TPSS predicts that C40 vanadium disilicide has a density of states within about 0.2 eV of the Fermi energy of 0.568 states/eV per atom and a relative energy vs. the P6422 polymorph of 0.00 meV per atom.

DFT-PBEsol predicts that B2 RuAl (Pm-3m) (-1.5% biaxial strain in the (111) plane) has a cell volume per atom of 12.9 Å³/atom. When unstrained RuAl (Pm-3m) is measured, the volume is 13.39 Å³/atom (diffraction).

DFT-r2SCAN gives strontium yttrium gallium oxide (SrYGaO₄) (I4mm) (P = 16 GPa) a calculated min. direct gap of 4.799 eV.

rVV10 gives HfSnS₂Se₂ (P3m1) (-2.25% [112̄0] uniaxial strain, lateral dimensions fixed) a strain energy of 4.706 meV per atom and an axial stress under uniaxial loading (tensile positive) of -2.751 GPa.

DFT-r2SCAN predicts that ordered Si₂.₂₅Ge₀.₇₅N₄ (P1) (biaxial ε∥ = -0.5%, (100) plane) has a calculated min. direct gap of 4.733 eV.

PBE+D3(BJ) predicts that zinc germanium nitride (R3m) has a G_VRH of 75.70 GPa, an E_VRH of 195.4 GPa, a c11 of 273.7 GPa, a c12 of 114.0 GPa, a c13 of 78.86 GPa and a c33 of 309.1 GPa.

DFT (LDA) predicts that rock salt strontium selenide has a harmonic mean of the directional hole effective masses of 0.389 m_e.

DFT-PBE gives hexagonal Gd2O3 (P-3m1) (+0.8% uniaxial strain along [0001]) an average lateral strain of -0.199 %.